Calculated properties

| Crystal | Space group | Functional | V/N [Å³/atom] | expt. |
|---|---|---|---|---|
| Au₂HfAl | Fm3̄m, #225 | r2SCAN meta-GGA | 17.8 | - |
| CsYZnSe₃ | Cmcm, #63 | revPBE | 32.8 | volume 29.82 Å³/atom (153 K, diffraction) |
| BiTaO₄ | Pnna, #52 | vdW-DF2 | 15.0 | volume 13.72 Å³/atom (diffraction) |
| zinc blende ZnS | - | r²SCAN0 | 19.6 | volume 19.78 Å³/atom (diffraction) |
| tetragonal Mn2Sb | P4/nmm | PET-OMATPES (a learned potential that was trained on r²SCAN), at its own relaxed structure and not DFT's | 18.5 | volume 18.17 Å³/atom (diffraction) |
| TaMn₂ Laves phase | - | r2SCAN meta-GGA | 14.2 | volume 13.26 Å³/atom (diffraction) |
| B1 DyAs | - | rev-vdW-DF2 | 24.1 | volume 24.14 Å³/atom (diffraction) |
| MnPd | Pm-3m | revPBE | 15.0 | volume 15.63 Å³/atom (diffraction) |
| CaPtO3 | Cmcm | RPBE | 12.2 | volume 11.40 Å³/atom (diffraction) |
| antifluorite Na₂O | - | HSEsol | 13.6 | volume 14.25 Å³/atom (diffraction) |
| full-Heusler Co₂MnSi | - | PET-OMATPES (a learned potential that was trained on r²SCAN), at its own relaxed structure and not DFT's | 10.9 | volume 11.09 Å³/atom (diffraction) |
| rutile-type RuO₂ | - | r²SCAN+D3 | 10.4 | volume 10.46 Å³/atom (diffraction) |
| zinc blende HgSe | F4̄3m, #216 | HSE06+D3 | 28.2 | volume 28.15 Å³/atom (diffraction) |
| CoTa₂O₆ | P4₂/mnm, #136 | DFT-LDA | 10.9 | volume 11.43 Å³/atom (diffraction) |
| CdI2-type CoI₂ | - | BEEF-vdW | 33.9 | - |
| Na₂Be₄(B₂O₅)(BO₃)₂ | P1, #1 | AM05 | 9.8 | - |